Computed values

Ba2NbSbO6 (R3) was studied in HSE06, where its calculated minimum direct band gap equals 3.69 eV.
RbSc(SO₄)₂ (C2/m, #12) was studied in r2SCAN, where its ΔH_f equals -2.22 eV atom⁻¹.
Within HSE06, CdSO₄ (Cmcm, #63) is found to have a magnetic moment per atom of 0.00 μB/atom.
Sr₂ScNbO₆ (Fm3̄m, #225) was studied in HSE06, where its calculated minimum direct band gap equals 4.28 eV.
Within r2SCAN+rVV10, NiMnI2 (R3m) is found to have a volume of 27.8 Å3/atom.
LiFeO2 (P21) was studied in r2SCAN+U, where its volume equals 11.5 Å3/atom.
Within PBE, Sc₂FeH₂ (I4/mmm, #139) is found to have a volume of 11.8 Å3/atom.
Within HSEsol, LaHTe (P6₃/mmc, #194) is found to have a volume of 22.0 Å3/atom.
Li₄SiS₄ (Pnma, #62) was studied in diffusion Monte Carlo on cohesion (with LDA's fixed nodes, against r2SCAN), where its ΔE_coh (DMC − DFT) equals 0.05 eV atom⁻¹.
Th₂AlH₄ (I4/mcm, #140) was studied in r2SCAN, where its magnetic moment per atom equals 0.00 μB/atom.
Within r2SCAN+U, Cs₃CoO₃(O₂) (Imma, #74) is found to have a mass density of 3.77 g/cm3 and an energy above the convex hull of competing phases of 33 meV/atom.
NaCaAs (P6̄2m, #189) (start: HSE06) was studied in derived from G0W0 from HSE06, where its G₀W₀ quasiparticle gap opening relative to HSE06 equals 0.44 eV.
Within r2SCAN+U+rVV10, ZnMn2Cl6 (Pnnm) is found to have a ΔH_f of -1.51 eV atom⁻¹.
Cs2SnI4 (I4/mmm) was studied in r2SCAN+rVV10, where its mass density equals 4.17 g/cm3, its energy above the convex hull of competing phases equals 32 meV/atom and its cohesive energy equals 2.80 eV atom⁻¹.
Sr₂H₃(NH₂) (Imm2, #44) was studied in DD-RSH-CAM with spin-orbit coupling, where its calculated band-gap energy equals 6.31 eV.
Within r2SCAN+U, MnInBr₃ (Pnma, #62) is found to have a maximum local magnetic moment of 4.54 Bohr magnetons, a magnetisation μ_0M of 0.00 T and a ferromagnetic stabilization energy relative to the lowest competing magnetic order of -1 meV per magnetic atom.
Zr3N3ICl3 (P-1) was studied in r2SCAN+rVV10, where its mass density equals 4.13 g/cm3, its energy above the convex hull of competing phases equals 32 meV/atom and its cohesive energy equals 5.72 eV atom⁻¹.
Li₂MgTi₂O₆ (C2/m, #12) was studied in r2SCAN, where its volume equals 9.9 Å3/atom.
Within r2SCAN, BaRhSb (P-6m2) is found to have a volume of 29.4 Å3/atom.
Fe2ZnAl5 (Pnnm) was studied in r2SCAN, where its volume equals 15.5 Å3/atom.
Cs₃W₂I₉ (R3m, #160) (anion: I) was studied in r2SCAN+rVV10, where its ΔE_hydrolysis (to HI) equals 0.43 eV per H₂O.
Within PBE, DyCo3B2 (P6/mmm) is found to have a mass density of 9.20 g/cm3, an energy above the convex hull of competing phases of -18 meV/atom and a DOS at the Fermi level of 0.52 per eV per atom.
Within r2SCAN+rVV10, SiAs2O5 (P-421m) is found to have an energy per unit area required to peel a layer from the bulk of 8.9 meV/Å².
Within r2SCAN+rVV10, BaNiO₂ (Cmcm, #63) is found to have a volume of 15.4 Å3/atom. As measured, it has a volume of 15.66 Å³/atom (diffraction).